Simulation summary

formula	space group	system	theory	volume [Å³ per atom]	measured
Y2FeCo3B4	C222	+2.4% uniaxial strain along [001]	PET-OMAD-S (machine-learned potential)	11.7	-
PdAu	R-3m	+0.75% biaxial strain in the (0001) plane	EAM (force field)	15.9	-
tetragonal SrTiO₃	I4/mcm	-	PET-OMat-S (machine-learned potential)	12.2	volume 11.84 Å³/atom (diffraction)
arsenopyrite-type RuSbS	-	-	PET-MAD-S 1.6 (machine-learned potential)	18.5	-